First-principles data

indium monotelluride (C2/m, monoclinic) ((001) plane strained biaxially by -1.5%) was studied in PBE+D3(BJ), where its volume per atom equals 30.5 A^3/atom. Experimentally, unstrained InTe (Fm-3m) has a volume of 29.22 Å³/atom (diffraction).
Within MACE-MPA-0 (machine-learned potential), Cl2EuO2Sn (P4mm, tetragonal) is found to have a volume per atom of 18.1 A^3/atom.
C2Si3 (Cm) (-3.6% uniaxial strain along [100]) was studied in non-SCC DFTB (tight binding), where its strain energy equals 7.812 meV atom⁻¹ and its uniaxial stress (tension positive) equals -5.591 GPa.
Within LDA, AgAl (P-6m2) (+1.6% biaxial strain in the (0001) plane) is found to have a cell length a of 2.944 Å, a unit cell dimension c of 4.268 Å, a ρ_calc of 6.992 g/cm3, a ⟨dNN⟩ of 2.728 Å, a shortest Ag–neighbor distance in the first coordination shell of 2.728 Å and a maximum first-shell bond length around silver of 2.944 Å.
lithium scandium tetrafluoride (R-3m, rhombohedral) was studied in PBE, where its modulus of rigidity (Hill average) equals 23.72 GPa, its modulus of elasticity (Hill average) equals 63.33 GPa, its elastic stiffness c11 equals 136.8 GPa, its elastic stiffness c12 equals 55.00 GPa and its elastic stiffness c13 equals 36.88 GPa.
Within Tersoff (force field), ordered Si0.5Ge0.5 (P3m1, trigonal) ((10-10)-plane biaxial strain: +2%, cell clamped out of plane) (remark: without LO-TO splitting) is found to have a top zone-centre optical mode of 482 1/cm. Experimentally, Si0.5Ge0.5 (diamond-type random alloy, Fd-3m) has a highest zone-centre phonon of 490 cm⁻¹ (film, 300 K, Raman scattering).
alpha-quartz germania was studied in HSE06@PBE, where its computed band gap equals 5.29 eV. When GeO2 (P3221) is measured, the band gap is 6.6 eV (hexagonal, quartz type).
Within PBE, periclase (magnesium oxide) is found to have an electron effective mass m* of 0.34 m_e.
VAlS3 (R32) was studied in PBE, where its electronic density of states near the Fermi level (within about 0.2 eV) equals 0.507 states/eV per atom, its spin polarization near the Fermi level equals 99.99 % and its largest single-site spin moment (m_max) equals 2.241 μB.
Within PBE+D3(BJ), CHfPbSn (Pmm2, orthorhombic) is found to have a formation energy from the elements of 0.37 eV/atom.
Within PET-MAD-S 1.6 (machine-learned potential), HfZrN2 (P-6m2) (+3.6% uniaxial strain along [0001]) (remark: without LO-TO splitting) is found to have a top zone-centre optical mode of 597 1/cm.
Mg4ZnO5 (R-3m) was studied in vdW-DF-cx, where its electron effective mass m* equals 0.35 m_e.
Within PBE, CIn2O (R3m, rhombohedral) is found to have a minimum optical phonon frequency ω_min at the Γ point (imaginary modes negative) of 73.46 1/cm.
ordered GaP0.5As0.5 (Cm, monoclinic) ((001) plane strained biaxially by +1.5%) was studied in PBE, where its computed band gap equals 0.61 eV. When unstrained GaP0.5As0.5 (alloy, F-43m) is measured, the band gap is 2.0 eV (300 K).
Within PBE+D3(BJ), ordered Mo0.25W0.75S2 (Imm2, orthorhombic) (remark: doubtful) is found to have an electron effective mass m* of 0.55 m_e.
ordered Ga0.25Al0.75N (Pm, monoclinic) (Pm chemical order, 33% hetero-pairs) was studied in PBEsol, where its cell length a equals 5.419 Å, its lattice parameter b equals 3.130 Å, its unit cell dimension c equals 10.08 Å, its ρ_calc equals 4.014 g/cm3, its ⟨dNN⟩ equals 1.897 Å and its angle between the a and c axes of the conventional cell equals 90.00 deg.
A sheet of BrGe2P (uniaxial strain of -2.4% parallel to the shortest primitive vector) was studied in PBE, where its ionization potential equals 5.49 eV.
Within HSE06, wurtzite aluminum phosphide (P6_3mc, hexagonal) is found to have a computed band gap of 2.75 eV. Experimentally, AlP (F-43m) has a band gap of 2.5 eV (300 K).
A sheet of HfS2 (+0.75% uniaxial strain in its plane, at right angles to a shortest lattice vector) was studied in HSE06, where its computed band gap equals 2.00 eV.
Within r2SCAN, In2Mg2O5 (P6_3/mmc, hexagonal) ((11-20) plane strained biaxially by +2%) is found to have a strain energy of 5.647 meV atom⁻¹ and an average in-plane stress (tensile positive) of 3.716 GPa.
Within PBE+U, B2BaO7V2 (Cmcm, orthorhombic) is found to have a net magnetic moment μ of 0.00 μB/atom.
Within PBE+D4, Ga2O5Si (Pnma, orthorhombic) is found to have a hole effective mass mh* harmonically averaged over directions of 3.619 m_e.
orthorhombic ZnSnN2 (Pna21) was studied in SevenNet-l3i5 (machine-learned potential), where its volume per atom equals 14.0 A^3/atom.
Within vdW-DF-cx, gray tin (tin) is found to have an incompressibility of 41 GPa. In experiments on Sn (Fd-3m), the bulk modulus is 42.6 GPa (α (diamond cubic)).